[DFT (PBEsol)] Ta2NbVN4 [#156], W on the Nb site (site 2 of 2), with 16.7% tungsten: density of states within about 0.4 eV of the Fermi level = 0.260 states/eV per atom
[MACE-MPA-0 (machine-learned potential)] copper metavanadate [#2]: volume = 13.5 Å³ per atom
[DFT (PBE)] ordered W0.5Mo0.5 [#74], (001) surface, slab thickness = 4.4 Å: surface energy = 2.90 J/m²
[PET-OMat-S (machine-learned potential)] ordered Sn0.5Si0.5C [#115]: highest zone-centre vibration of the computed cell = 705.7 cm⁻¹, energy of mixing from SiC and SnC in the F-43m structure = 110.9 meV/atom
[DFT (PBE)] B2 cesium bromide: volume = 43.0 Å³ per atom
[WC] rutile-type chromium dioxide, (001) surface, slab thickness = 5.8 Å: electron affinity = 5.51 eV
[DFT (PBE)] PbSnS2 [#11], sheet, N = 2 layers: ionization potential = 3.78 eV
[HSE06 hybrid DFT] lead sulphide, (110) film, roughly 8 Å in thickness, outermost Pb sites occupied by Zn: ionization potential = 6.01 eV
[revPBE] HfNi4As2, (001) film, thickness t ≈ 8 Å (ordered-cell indices): computed band gap = 0.00 eV
[SevenNet-l3i5 (machine-learned potential)] Zn5S3SeTe [#8], neutral Te antisite on the S site (site 2 of 3), 30-atom supercell, elemental reference states: defect formation energy = 0.89 eV
[r2SCAN meta-GGA] B3P2N [#36]: mean electronic relative permittivity = 8.066, long-wavelength refractive index (mean over directions) = 2.840
[DFT (PBEsol)] bcc Fe [Im-3m]: net moment = 2.10 μB per atom [observed: saturation moment per atom 2.22 μB (magnetization)]
[r2SCAN+rVV10] D019 MoCo3: density of states within about 0.4 eV of the Fermi level = 0.696 states/eV per atom, spin polarisation near the Fermi level = 4.05 %, largest spin moment on one atom = 0.810 μB
[PBE+D3(BJ)] Sb2Te3 [Immm], (010) surface, 12.5 Å film (remark: doubtful: it includes the strain energy of another functional's geometry): surface energy = 0.47 J/m²
[r2SCAN meta-GGA] TaNb3P2N2 [#6]: volume = 13.5 Å³ per atom
[PET-MAD-S 1.6 (machine-learned potential)] PtCu3 [Pm-3m]: volume = 12.5 Å³ per atom